Crystal & Symmetry & System & Functional & Remark & Volume [Å³ per atom] & measured \\
\hline
ordered SnS$_{0.5}$Se$_{1.5}$ & Pmn2$_1$ & - & rev-vdW-DF2 & - & 26.2 & - \\
D019 YMg$_3$ & - & - & PET-MAD-S 1.6 (machine-learned potential) & - & 25.2 & - \\
LaTaNi$_2$Ge$_2$ & P-3m1 & - & MS0 & - & 17.3 & - \\
Hf$_2$ZrSe$_4$Te$_2$ & P3m1 & at 1 GPa & rVV10 & - & 26.9 & - \\
Ag2CdSnSe4 & I-42m & +4.5% biaxial strain in the (110) plane & r²SCAN & - & 29.3 & - \\
Ga3BP3Sb & P3m1 & - & HSE06 & - & 20.0 & - \\
SrCaGe & F-43m & - & PET-OMat-S (machine-learned potential) & - & 34.5 & SrCaGe (Pnma): volume 30.77 Å³/atom (diffraction) \\
1T-titanium disulfide & - & +2% uniaxial strain along [11-20] & GFN1-xTB (tight binding) & doubtful: it relaxed to a cell whose proportions differ from the given one's by over 8% & 17.5 & unstrained TiS2 (P-3m1): volume 18.96 Å³/atom (diffraction) \\